URu2Zn20 (Fd-3m): calculated and measured properties

Band gap. Measurements give 0 eV (a metal, no gap). Calculations give 0.00 eV with r2SCAN.